First-principles data

When InVC2 (No. 156) (P3m1-ordered, unlike-pair fraction 10%) is calculated with r²SCAN (remark: doubtful: it includes the strain energy of another functional's geometry), the E_rel (reference: P3m1 ordering, 20% unlike pairs) is 29.15 meV/atom.
When FePd (No. 12) is calculated with GGA-PBE, the mean Fe-site bond distance (CN = 12) is 2.698 Å.
When WSSe (No. 156) is calculated with r²SCAN+rVV10, the mean atomic volume is 19.4 Å3/atom.
We ran GGA-PBEsol on ordered CdSe0.5Te0.5 (No. 160) and found that its elastic stiffness c33 is 70.54 GPa, its elastic stiffness c44 is 10.60 GPa, its Poisson's ratio (Voigt–Reuss–Hill average) is 0.369, its polycrystalline longitudinal sound velocity is 3.337 km s⁻¹, its aggregate shear-wave velocity VS is 1.522 km s⁻¹ and its Debye temperature ΘD from the average sound velocity is 161.5 K.
When cubic ZrO2 (No. 225) (at p = 6 GPa) is calculated with GGA-PBEsol, the reciprocal of the direction-averaged inverse hole effective mass is 0.699 mₑ.
We ran PBE0 on α-Ge3N4 ((0001) biaxial strain, ε = +1.5%) and found that its calculated minimum direct energy gap is 4.325 eV.
When HfVS4 (No. 12) (moments aligned ferromagnetically) is calculated with PBE+D3(BJ), the mean atomic volume is 19.0 Å3/atom.
When wurtzite ZnSe (P63mc) (+1.2% biaxial strain in the (10-10) plane) is calculated with GGA-PBE, the mean atomic volume is 24.0 Å3/atom. In the lab, unstrained ZnSe (P63mc) shows a volume of 22.39 Å³/atom (diffraction).
When Li2Eu (No. 227) is calculated with PET-OMat-S (machine-learned potential) (remark: without LO-TO splitting), the ω_max(Γ) is 304 1/cm.
We ran GGA-PBE on α-MnS (No. 225) (in the MnSe lattice) (remark: without LO-TO splitting) and found that its ω_max(Γ) is 99 1/cm. Experiment gives unstrained MnS (rock salt, Fm-3m) a highest zone-centre phonon of 185 cm⁻¹ (infrared reflectance).
We ran GGA-PBEsol on MgMn6Sn6 (No. 191) (ISPIN = 1) and found that its energy relative to the FM-initialized state is 405.5 meV per Mn atom.
When NaCl-type SnSb (uniaxially strained by +2% along [111]) is calculated with MACE-MPA-0 (machine-learned potential), the mean atomic volume is 29.5 Å3/atom. In the lab, unstrained SnSb (Fm-3m) shows a volume of 28.79 Å³/atom (diffraction).
We ran GGA-PBEsol on Co4Pt3Pd (No. 47) and found that its DOS near EF (about ±0.2 eV) is 1.130 states/eV per atom, its spin polarization near the Fermi level is -64.45 % and its largest atomic spin magnetic moment is 1.831 Bohr magnetons.
We ran GGA-PBEsol on Li2HCl (No. 166) (uniaxially strained by +3% along [1-100]) and found that its εs is 19.1.
We ran HSE06@PBE on HCdOBr (No. 186) and found that its calculated bandgap energy is 2.67 eV.
We ran rev-vdW-DF2 on Ge3PbC4 (No. 156) and found that its DOS near EF (about ±0.2 eV) is 0.506 states/eV per atom.
When cubic perovskite BaRuO3 (Pm-3m) (+2% uniaxial strain along [111]) is calculated with GGA-PBE (remark: doubtful), the DOS near EF (about ±0.2 eV) is 0.520 states/eV per atom and the largest atomic spin magnetic moment is 1.154 Bohr magnetons.
We ran optB88-vdW on InAlSb2 (Cm) (+1.5% biaxial strain in the (010) plane) (remark: doubtful: the gap is so narrow that the bands may be inverted) and found that its reciprocal of the direction-averaged inverse hole effective mass is 0.061 mₑ.
When RbBr (Fm-3m) (on the lattice of RbI) is calculated with RPBE, the electron effective mass m* is 0.47 mₑ.
When TaNbW2S8 (No. 1) is calculated with PBE+D3(BJ) (remark: doubtful: it relaxed to a cell whose proportions differ from the given one's by over 8%), the DOS near EF (about ±0.4 eV) is 0.414 states/eV per atom.
When an ultrathin sheet of Mo2ReS3Se3 is calculated with r²SCAN+rVV10 (remark: doubtful), the work function is 4.22 eV.
We ran GGA-PBEsol on MnFe3Ni3Co (No. 25) (at p = 9 GPa) and found that its mean atomic volume is 10.5 Å3/atom.
We ran LDA on SnGeSSe (No. 160) and found that its E_form is -0.35 eV/atom.
We ran GGA-PBEsol on Sr2PdO3 (No. 71) and found that its calculated bandgap energy is 0.17 eV.